Calculated properties

## hexagonal I2PPbY (P-6m2), 2 GPa
DFT (r2SCAN) results
calculated smallest direct gap: 0.710 eV

## LuGaPAs (Pmm2)
PBE0@PBE results
calculated smallest direct gap: 2.166 eV

## tetragonal Na2HgI4 (sodium mercury iodide) (I-4), constrained to the Ag2HgI4 lattice
PBE0@PBE results
calculated smallest direct gap: 3.868 eV

## rhombohedral CNNaO (R3m), under uniaxial strain of +0.8% in the [0001] direction
PBE0 results
calculated smallest direct gap: 6.763 eV

## orthorhombic As3Ga3InP (Amm2)
DFT-PBEsol results
remark: doubtful: the gap is so narrow that the bands may be crossed or inverted
calculated smallest direct gap: 0.047 eV

## monoclinic As3IZn2 (C2/c), constrained to the Hg2As3I lattice
HSE06@PBE results
calculated smallest direct gap: 1.596 eV

## 2H-silicon carbide, +0.75% biaxial strain parallel to (0001)
DFT (LDA) results
calculated smallest direct gap: 3.790 eV
lab value: unstrained SiC (3C, F-43m): smallest direct gap 6.0 eV (298 K)

## rhombohedral GeOs4Si3 (R3)
HSE06@PBE results
calculated smallest direct gap: 0.972 eV

## cubic cesium lead bromide (Pm-3m)
GW (G0W0 from PBEsol) results
calculated smallest direct gap: 2.762 eV

## TiSiO4 (Cmmm), +1% uniaxial strain along [001]
GW (G0W0 from PBE) results
calculated smallest direct gap: 2.693 eV

## trigonal hafnium silicate (P-3m1), 2 GPa
DFT-PBE results
calculated smallest direct gap: 3.840 eV

## rhombohedral Pb2ZrSnO6 (lead zirconium tin oxide) (R3m)
PBEsol+U results
calculated smallest direct gap: 2.889 eV

## calcite-type indium borate (R-3c)
HSE06@PBE results
calculated smallest direct gap: 4.769 eV

## cryolite-type F6LuNa3 (P21/c)
hybrid DFT (HSE06) results
calculated smallest direct gap: 8.579 eV

## monoclinic GeHfN8Si2Sn2 (Cm)
HSE06@PBE results
calculated smallest direct gap: 2.231 eV

## orthorhombic strontium orthoplumbate (Pbam), uniaxial ε_[100] = +1.5%, ε⊥ = 0
DFT-PBEsol results
calculated smallest direct gap: 1.585 eV
lab value: Sr2PbO4 (Pbam): optical gap 1.75 eV (roughly, at room temperature, by diffuse reflectance, on a powder)

## rhombohedral C5Si3Ti2 (R3m), under uniaxial strain of +1.6% in the [1-100] direction
DFT (r2SCAN) results
calculated smallest direct gap: 1.298 eV

## cubic perovskite lithium barium hydride
hybrid DFT (HSE06) results
calculated smallest direct gap: 3.498 eV

## NaCl-type sodium hydride, uniaxial ε_[001] = +2.4%, ε⊥ = 0
TPSS results
calculated smallest direct gap: 4.984 eV

## MgGeZnO3 (P3m1)
HSE03 results
calculated smallest direct gap: 1.496 eV

## orthorhombic HfO5Se (Pnma)
WC results
calculated smallest direct gap: 2.581 eV

## MoWSSe3 (P3m1), -1.5% uniaxial strain along [0001]
B3LYP results
calculated smallest direct gap: 1.812 eV

## rhombohedral Ge3N8Si3 (R3), +2.25% (0001) biaxial strain, out-of-plane dimension fixed
PBE0@PBE results
calculated smallest direct gap: 4.461 eV

## cubic strontium selenide (Fm-3m), constrained to the SrTe lattice
DFT-PBEsol results
calculated smallest direct gap: 2.111 eV
lab value: unstrained SrSe (NaCl structure, Fm-3m): smallest direct gap 4.47 eV (2 K, at X)

## monoclinic GeO8Si3 (P2/m)
GW (G0W0 from PBE) results
calculated smallest direct gap: 6.358 eV

## InGaP2 (P3m1)
DFT-PBE results
calculated smallest direct gap: 0.491 eV
lab value: Ga0.5In0.5P (alloy, F-43m): band gap 1.9 eV (298 K, direct, disordered, lattice-matched to GaAs, spectroscopic ellipsometry)

## wurtzite cadmium telluride, -3% biaxial strain parallel to (0001)
HSE06@PBE results
calculated smallest direct gap: 1.253 eV
lab value: CdTe (wurtzite, P63mc): band gap 1.53 eV (nanostructure, micro-photoluminescence)

## GeBiSbTe4 (R-3m), +2% uniaxial strain along [1-100]
HSE03 results
calculated smallest direct gap: 0.542 eV
lab value: unstrained GeBiSbTe4 (trigonal, R-3m): band gap 0.2 eV

## rhombohedral PbSSnTe (R3m), +2.4% (0001) biaxial strain, out-of-plane dimension fixed
DFT-PBEsol results
remark: doubtful: the gap is so narrow that the bands may be crossed or inverted
calculated smallest direct gap: 0.117 eV

## cubic perovskite silver tantalate, constrained to the KTaO3 lattice
HSE06@PBE results
calculated smallest direct gap: 4.119 eV

## Ge2Bi2Te5 (Cm), +3% biaxial strain in the (010) plane
hybrid DFT (HSE06) results
calculated smallest direct gap: 0.677 eV

## rhombohedral Pb2SSe (R-3m)
hybrid DFT (HSE06) results
calculated smallest direct gap: 0.696 eV
lab value: PbS0.5Se0.5 (alloy, Fm-3m): band gap 0.33 eV (300 K)